{"compound": "In3AlN4", "space_group": "P3m1", "method": "MACE-MPA-0 (machine-learned potential)", "E_form [eV per atom]": -0.3}
{"compound": "MoTi", "space_group": "#65", "method": "SevenNet-l3i5 (machine-learned potential)", "bulk modulus K [GPa]": 173}
{"compound": "ordered Na₀.₅Li₀.₅NbO₃", "space_group": "#146", "method": "WC", "volume [A^3/atom]": 11}
{"compound": "rubidium tin bromide (RbSnBr₃)", "space_group": "#221", "system": "biaxially strained by -1% in the (111) plane", "method": "PET-MAD-S 1.6+D3(BJ) (machine-learned potential)", "volume [A^3/atom]": 38}
{"compound": "β-silicon nitride", "space_group": "#176", "system": "biaxially strained by -1.6% in the (101̄0) plane", "method": "RPBE", "energy difference ΔE with respect to the unstrained lattice [meV/atom]": 7.978, "direction-averaged in-plane stress σ_ip (positive for tension) [GPa]": -7.586}
{"compound": "IrPtGeSi", "space_group": "Pm", "method": "PET-OMAD-S (machine-learned potential)", "Hill shear modulus [GPa]": 73.26, "E_Hill [GPa]": 194.1, "Voigt-Reuss-Hill Poisson ratio ν_VRH": 0.325, "polycrystalline longitudinal sound velocity [km/s]": 4.590, "aggregate shear-wave velocity V_S [km/s]": 2.338, "Debye temperature Θ_D from the average sound velocity [K]": 315.4}
{"compound": "nickel oxide (NiO)", "space_group": "#225", "method": "WC", "remark": "doubtful", "density of states within about 0.2 eV of the Fermi energy [states/eV per atom]": 0.882, "average Fermi velocity [10⁵ m/s]": 4.291}
{"compound": "ordered GaP₀.₃₇₅As₀.₃₇₅Sb₀.₂₅", "space_group": "#6", "method": "PET-MAD-S 1.6 (machine-learned potential)", "bulk modulus K [GPa]": 64}
{"compound": "Hg₂Te₃Zn", "space_group": "#5", "method": "PET-OMat-S (machine-learned potential)", "bulk modulus K [GPa]": 16}
{"compound": "PtS₄Zr", "space_group": "#10", "method": "HSE06@PBE", "theoretical band-gap energy [eV]": 1.3}
{"compound": "bcc palladium", "method": "SCAN", "volume [A^3/atom]": 15, "experiment": "Pd (Fm-3m): volume = 14.71 Å³/atom (diffraction)"}
{"compound": "NaAuBr2", "space_group": "R-3m", "system": "on the lattice of AgAuBr2", "method": "DFT-r2SCAN", "harmonic mean of the directional hole effective masses [m0]": 1.138}
{"compound": "LuO₃Y", "space_group": "#156", "system": "-1% [112̄0] uniaxial strain", "method": "DFT-PBEsol", "remark": "doubtful", "maximum first-shell bond length around lutetium [Å]": 2.217}
{"compound": "ordered NaCl₀.₈Br₀.₂", "space_group": "#166", "system": "biaxially strained by -2.25% in the (0001) plane", "method": "AM05", "theoretical band-gap energy [eV]": 4.3}
{"compound": "F₆MgMnRb", "space_group": "#74", "method": "PBE+U", "volume [A^3/atom]": 16}
{"compound": "InGaN2", "space_group": "P-4m2", "system": "+0.5% biaxial strain in the (001) plane", "method": "PET-OMAD-S (machine-learned potential)", "volume [A^3/atom]": 13}
{"compound": "ordered Sn₀.₂₅Si₀.₇₅O₂", "space_group": "#5", "method": "DFT-PBE", "harmonic mean of the directional hole effective masses [m0]": 3.433}
{"compound": "AlInO₃", "space_group": "#194", "system": "6 GPa", "method": "DFT-PBE", "remark": "without LO-TO splitting", "ω_max(Γ) [1/cm]": 773}
{"compound": "Fe₂NiPt", "space_group": "#10", "system": "-1.5% [010] uniaxial strain", "method": "DFT (LDA)", "magnetic moment per atom [μ_B/atom]": 1.5}
{"compound": "ordered ZrS₀.₅Se₁.₅", "system": "2D form", "method": "MS2", "remark": "doubtful", "E_vac − E_CBM [eV]": 5.2}
{"compound": "C₃Ge₂Si₃Sn₂", "space_group": "#160", "system": "biaxially strained by -1% in the (0001) plane", "method": "DFT (LDA)", "volume [A^3/atom]": 16}
{"compound": "NbO₅Ta", "space_group": "#10", "method": "PBE0@PBE", "theoretical band-gap energy [eV]": 4.5}
{"compound": "rhombohedral aluminum carbide", "system": "biaxially strained by +0.8% in the (0001) plane", "method": "DFT-PBE", "remark": "doubtful", "effective mass of electrons [m0]": 0.35}
{"compound": "2H-tungsten diselenide", "system": "biaxially strained by -1.2% in the (0001) plane", "method": "GFN1-xTB (tight binding)", "energy difference ΔE with respect to the unstrained lattice [meV/atom]": 3.488, "direction-averaged in-plane stress σ_ip (positive for tension) [GPa]": -2.538}